First-principles data

- Li1 Ti1 [P4/nmm, tetragonal]: optB88-vdW volume 18.3 Å³/atom
- Cr1 Mn3 Nb2 [P4/mmm, tetragonal]: r²SCAN volume 13.1 Å³/atom
- IrPtCu [P4/nmm]: LDA volume 13.2 Å³/atom
- Co6 Sc3 Ti2 Zr1 [Cmmm, orthorhombic]: PET-OMat-S (machine-learned potential) volume 14.8 Å³/atom
- zinc-blende AlP [F-43m], +3% biaxial strain in the (111) plane: WC volume 21.5 Å³/atom
- Ge2 Ta1 [P6₂22, hexagonal], at 10 GPa: PBEsol volume 15.0 Å³/atom [measured: Ge2 Ta1 (P6222) at ambient pressure: volume = 15.79 Å³/atom (diffraction)]
- Hg1 S2 Sn1 [P3m1, trigonal], +0.5% uniaxial strain along [11-20]: r²SCAN (remark: doubtful: it relaxed to a cell whose proportions differ from the given one's by over 8%) volume 28.1 Å³/atom
- Au1 Ga1 Zr1 [F4̄3m, cubic], +0.75% uniaxial strain along [001]: PBEsol volume 20.1 Å³/atom
- S1 Sn6 Te5 [P3̄m1, trigonal], -3% biaxial strain in the (10-10) plane: PET-OMat-S (machine-learned potential) volume 30.5 Å³/atom
- β-W, -0.5% uniaxial strain along [110]: MACE-MPA-0 (machine-learned potential) volume 16.2 Å³/atom [measured: unstrained W (Pm-3n): volume = 16.42 Å³/atom (diffraction)]
- Mg2CdZnSe4 [Pmm2]: HSE06 volume 26.1 Å³/atom
- C5 N1 V3 Zr3 [P4/mmm, tetragonal]: HSE12 (remark: doubtful) volume 11.1 Å³/atom
- Mg2 Nb1 Pd3 [P4/mmm, tetragonal], -1% biaxial strain in the (100) plane: N12 volume 15.4 Å³/atom
- cubic BP, -2.4% biaxial strain in the (111) plane: GFN1-xTB (tight binding) volume 11.5 Å³/atom [measured: unstrained BP (F-43m): volume = 11.77 Å³/atom (diffraction)]
- C [Fd-3m], -1.5% biaxial strain in the (110) plane: GFN1-xTB (tight binding) volume 5.4 Å³/atom [measured: unstrained C (Fd-3m): volume = 5.67 Å³/atom (293 K, diffraction)]
- Mg1 Pb3 Se2 Te2 [R3m, rhombohedral], -1% biaxial strain in the (10-10) plane: SevenNet-0 (machine-learned potential) volume 29.9 Å³/atom
- Ag1 Au1 Ba1 Sn2 [F222, orthorhombic]: HISS+SOC volume 26.5 Å³/atom
- V3Ag [Cmmm]: PBEsol volume 13.9 Å³/atom
- ordered BaZn₀.₅Cd₀.₅Sn [C2/m, monoclinic]: MACE-MPA-0 (machine-learned potential) volume 33.6 Å³/atom
- Fr1 Se2 Y1 [R3̄m, rhombohedral]: mBEEF volume 34.0 Å³/atom
- Br3 Cl1 Cs1 Cu2 Tl1 [P1, triclinic], +2.4% biaxial strain in the (001) plane: r²SCAN volume 34.8 Å³/atom
- Ca1 Cl4 Cs2 [I4/mmm, tetragonal]: LDA volume 32.7 Å³/atom
- Cd3Ga3Sb3SeS2 [Cm]: PBE0 volume 27.7 Å³/atom
- AuC2N3 [Cmcm], -2.4% biaxial strain in the (001) plane: HSE06+D3 volume 14.5 Å³/atom